Simulation summary

1. Ba₂ZrTiO₆ (P4mm, no. 99), -1% biaxial strain in the (110) plane: PBEsol cell parameter a 5.721 Å, unit-cell parameter c 4.126 Å, mass density 6.269 g/cm3, mean NN distance 2.124 Å, distance from titanium to the closest atom in its first coordination shell 1.811 Å, longest Ti bond length in the first coordination shell 1.993 Å
2. WMo₃N₄ (P6̄m2, no. 187): PBE cell parameter a 2.863 Å, unit-cell parameter c 11.46 Å, mass density 10.77 g/cm3, mean NN distance 2.161 Å, distance from nitrogen to the closest atom in its first coordination shell 2.140 Å, longest N bond length in the first coordination shell 2.255 Å
3. GeSc₂SeTe₃ (Imm2, no. 44), -0.75% uniaxial strain along [001]: PBEsol cell parameter a 5.715 Å, unit-cell parameter b 5.807 Å, unit-cell parameter c 11.14 Å, mass density 5.609 g/cm3, mean NN distance 2.751 Å, distance from germanium to the closest atom in its first coordination shell 2.592 Å
4. Pd2TeSe3 (Pc): rev-vdW-DF2 cell parameter a 6.375 Å, unit-cell parameter b 6.313 Å, unit-cell parameter c 6.376 Å, mass density 7.473 g/cm3, mean NN distance 2.561 Å, lattice angle β of the conventional cell 90.54 degrees
5. RhIr₃O₈ (Cmmm, no. 65): LDA cell parameter a 6.282 Å, unit-cell parameter b 6.303 Å, unit-cell parameter c 6.260 Å, mass density 10.82 g/cm3, mean NN distance 1.941 Å, distance from oxygen to the closest atom in its first coordination shell 1.936 Å
6. Be₂BiI (P3m1, no. 156): PBE+D3(BJ) cell parameter a 4.121 Å, unit-cell parameter c 6.846 Å, mass density 5.837 g/cm3, mean NN distance 2.461 Å
7. WVO₄ (Cmmm, no. 65): PBEsol cell parameter a 6.627 Å, unit-cell parameter b 6.789 Å, unit-cell parameter c 2.773 Å, mass density 7.953 g/cm3, mean NN distance 1.939 Å, distance from vanadium to the closest atom in its first coordination shell 1.940 Å
8. ZrSn₃S₈ (R3̄m, no. 166), +2.4% uniaxial strain along [0001]: PBEsol cell parameter a 7.298 Å, unit-cell parameter c 18.32 Å, mass density 4.148 g/cm3, mean NN distance 2.573 Å, distance from zirconium to the closest atom in its first coordination shell 2.589 Å, longest Zr bond length in the first coordination shell 2.589 Å
9. cinnabar-type mercury monoxide (P3₁21, no. 152): PBE+D3(BJ) cell parameter a 3.638 Å, unit-cell parameter c 8.803 Å, mass density 10.69 g/cm3, mean NN distance 2.069 Å; vs measured: a = 3.577, c = 8.681 Å (trigonal), density = 11.14 g/cm³ (trigonal)
10. Li₇VAs₄ (C2/c, no. 15): r2SCAN cell parameter a 13.29 Å, unit-cell parameter b 6.025 Å, unit-cell parameter c 11.93 Å, mass density 3.108 g/cm3, mean NN distance 2.483 Å, lattice angle β of the conventional cell 116.7 degrees
11. NbSiC₂ (P3m1, no. 156): PBE cell parameter a 3.216 Å, unit-cell parameter c 5.545 Å, mass density 4.847 g/cm3, mean NN distance 1.965 Å
12. h-TiAl₂, -3.6% biaxial strain in the (001) plane: PBE cell parameter a 3.792 Å, unit-cell parameter b 11.72 Å, unit-cell parameter c 4.112 Å, mass density 3.702 g/cm3, mean NN distance 2.665 Å, distance from titanium to the closest atom in its first coordination shell 2.649 Å; vs measured: TiAl2 (Cmmm): a = 3.959, b = 12.094, c = 4.032 Å (diffraction, on the paper's own axes); unstrained TiAl2 (I41/amd): density = 3.512 g/cm³ (X-ray density)
13. MgZnF₄ (P4̄2₁m, no. 113): PBE cell parameter a 4.747 Å, unit-cell parameter c 6.269 Å, mass density 3.896 g/cm3, mean NN distance 2.027 Å, distance from magnesium to the closest atom in its first coordination shell 2.022 Å, longest Mg bond length in the first coordination shell 2.025 Å
14. TiNbSi2 (Cmmm), +2.4% biaxial strain in the (001) plane: PBEsol cell parameter a 3.620 Å, unit-cell parameter b 4.592 Å, unit-cell parameter c 7.345 Å, mass density 5.357 g/cm3, mean NN distance 2.561 Å, distance from silicon to the closest atom in its first coordination shell 2.544 Å
15. NbOBrI, ultrathin sheet: PBEsol cell parameter a 3.860 Å, unit-cell parameter b 7.274 Å, mean NN distance 2.286 Å, thickness between the outermost atoms 4.176 Å, distance from iodine to the closest atom in its first coordination shell 2.859 Å, longest I bond length in the first coordination shell 2.859 Å
16. SnSbCl (P3m1, no. 156): PBEsol cell parameter a 4.302 Å, unit-cell parameter c 5.531 Å, mass density 5.169 g/cm3, mean NN distance 2.909 Å
17. Ru11Pt (Pmm2): r2SCAN cell parameter a 2.709 Å, unit-cell parameter b 12.86 Å, unit-cell parameter c 4.696 Å, mass density 13.27 g/cm3, mean NN distance 2.625 Å, distance from platinum to the closest atom in its first coordination shell 2.689 Å
18. BaSrHf2O6 (Fm-3m), at 7.5 GPa: PBE cell parameter a 8.220 Å, mass density 8.107 g/cm3, mean NN distance 2.225 Å, mean bond length between the Hf site and its 6 nearest neighbours 2.055 Å
19. WMo2N3 (P63/mmc): PBEsol cell parameter a 2.833 Å, unit-cell parameter c 17.02 Å, mass density 11.73 g/cm3, mean NN distance 2.159 Å, distance from tungsten to the closest atom in its first coordination shell 2.161 Å, longest W bond length in the first coordination shell 2.161 Å
20. Be₂Mn (P6₃/mmc, no. 194): PBEsol cell parameter a 4.126 Å, unit-cell parameter c 6.719 Å, mass density 4.892 g/cm3, mean NN distance 2.151 Å, distance from manganese to the closest atom in its first coordination shell 2.390 Å, longest Mn bond length in the first coordination shell 2.544 Å; vs measured: a = 4.239, c = 6.924 Å (hexagonal), density = 4.494 g/cm³ (X-ray density)
21. Fe₅Ni₃ (Cmmm, no. 65), -1.2% biaxial strain in the (100) plane: LDA cell parameter a 4.845 Å, unit-cell parameter b 13.80 Å, unit-cell parameter c 2.375 Å, mass density 9.524 g/cm3, mean NN distance 2.375 Å, distance from iron to the closest atom in its first coordination shell 2.375 Å
22. CuGaSSe (Cc, no. 9), +1.2% biaxial strain in the (100) plane: PBE cell parameter a 7.826 Å, unit-cell parameter b 7.932 Å, unit-cell parameter c 6.803 Å, mass density 4.738 g/cm3, mean NN distance 2.365 Å, distance from selenium to the closest atom in its first coordination shell 2.461 Å
23. SnGeSi (Imm2, no. 44), +1.6% biaxial strain in the (100) plane: r2SCAN cell parameter a 4.094 Å, unit-cell parameter b 12.71 Å, unit-cell parameter c 5.990 Å, mass density 4.676 g/cm3, mean NN distance 2.508 Å, distance from tin to the closest atom in its first coordination shell 2.624 Å
24. Li₂NbBiO₆ (R3, no. 146): PBE cell parameter a 5.404 Å, unit-cell parameter c 14.59 Å, mass density 5.558 g/cm3, mean NN distance 2.031 Å, distance from lithium to the closest atom in its first coordination shell 2.127 Å, longest Li bond length in the first coordination shell 2.276 Å